LaNbO6Sn2 (space group P4/mmm, tetragonal) | SevenNet-0 (machine-learned potential) (remark: without LO-TO splitting) | highest Γ-point phonon frequency 771 cm^-1
Se2Zr (space group P-3m1, trigonal) | LDA (remark: without LO-TO splitting) | highest Γ-point phonon frequency 252 cm^-1
1T-Se2Ta | rev-vdW-DF2 (remark: without LO-TO splitting) | highest Γ-point phonon frequency 262 cm^-1
CGe (space group P63/mmc, hexagonal), pressurized to 2 GPa | LDA (remark: without LO-TO splitting) | highest Γ-point phonon frequency 905 cm^-1
Cs3NbO8 (space group I-42m, tetragonal) | PBE (remark: without LO-TO splitting) | highest Γ-point phonon frequency 880 cm^-1 [measured: highest zone-centre phonon = 835 cm⁻¹ (powder, room-temperature Raman)]
W3ReS6Se2 (space group P3m1) | GFN1-xTB (tight binding) (remark: doubtful: it relaxed to a cell whose proportions differ from the given one's by over 8%; without LO-TO splitting) | highest Γ-point phonon frequency 439 cm^-1
half-Heusler CoSbTi (space group F-43m, cubic), +2.4% [110] uniaxial strain | r2SCAN (remark: without LO-TO splitting) | highest Γ-point phonon frequency 260 cm^-1 [measured: unstrained CoSbTi (half-Heusler, F-43m): highest zone-centre phonon = 264 cm⁻¹ (300 K, Raman spectroscopy)]
Ge5N8Sn (space group I-4, tetragonal) | PET-MAD-S 1.6 (machine-learned potential) (remark: without LO-TO splitting) | highest Γ-point phonon frequency 849 cm^-1
WMoTe4 (space group Pmma), +1% uniaxial strain along [001], other dimensions held | rVV10 (remark: without LO-TO splitting) | highest Γ-point phonon frequency 264 cm^-1
Pb4S3Se (space group Pm, monoclinic) | PET-OMAD-S (machine-learned potential) (remark: doubtful; without LO-TO splitting) | highest Γ-point phonon frequency 101 cm^-1
chalcopyrite As2CdSi | PBE+D3(BJ) (remark: without LO-TO splitting) | highest Γ-point phonon frequency 386 cm^-1
zinc-blende OZn, biaxially strained by -1.5% in the (111) plane | rigid-ion Morse (force field) (remark: without LO-TO splitting) | highest Γ-point phonon frequency 497 cm^-1 [measured: OZn (P63mc): highest zone-centre phonon = 552 cm⁻¹ (the silent B1 mode, at 10 K, by inelastic neutron scattering, on a single crystal)]
SnTe2, two-dimensional structure | SevenNet-0 (machine-learned potential) (remark: without LO-TO splitting) | highest Γ-point phonon frequency 133 cm^-1
hcp Re | rev-vdW-DF2 (remark: without LO-TO splitting) | highest Γ-point phonon frequency 113 cm^-1
N2RuSr (space group P4/nmm, tetragonal) | PET-MAD-S 1.6 (machine-learned potential) (remark: without LO-TO splitting) | highest Γ-point phonon frequency 735 cm^-1
CdCl2, two-dimensional structure, ΔL/L_0 = +3% along the in-plane direction orthogonal to a shortest lattice vector, other dimensions clamped | SevenNet-0+D3(BJ) (machine-learned potential) (remark: without LO-TO splitting) | highest Γ-point phonon frequency 198 cm^-1
AgCoW4 (space group R-3m, rhombohedral) | PET-OMat-S (machine-learned potential) (remark: without LO-TO splitting) | highest Γ-point phonon frequency 279 cm^-1
C2NbZr (space group P4/mmm, tetragonal) | r2SCAN (remark: without LO-TO splitting) | highest Γ-point phonon frequency 618 cm^-1
YScInN3 (space group P3m1) | PET-MAD-S 1.6 (machine-learned potential) (remark: without LO-TO splitting) | highest Γ-point phonon frequency 612 cm^-1
LiBiZr2O6 (space group P4/mmm) | SevenNet-l3i5 (machine-learned potential) (remark: without LO-TO splitting) | highest Γ-point phonon frequency 747 cm^-1
Se2W, two-dimensional structure | GFN1-xTB (tight binding) (remark: without LO-TO splitting) | highest Γ-point phonon frequency 310 cm^-1
hexagonal close-packed Li, biaxially strained by +3.6% in the (11-20) plane | r2SCAN (remark: without LO-TO splitting) | highest Γ-point phonon frequency 292 cm^-1
CaF2-type NiSi2, shear strain of +5.4% between the [001] and [110] directions | PET-OMat-S (machine-learned potential) (remark: without LO-TO splitting) | highest Γ-point phonon frequency 318 cm^-1
CaP2Zn2 (space group P-3m1, trigonal) | PBE (remark: without LO-TO splitting) | highest Γ-point phonon frequency 303 cm^-1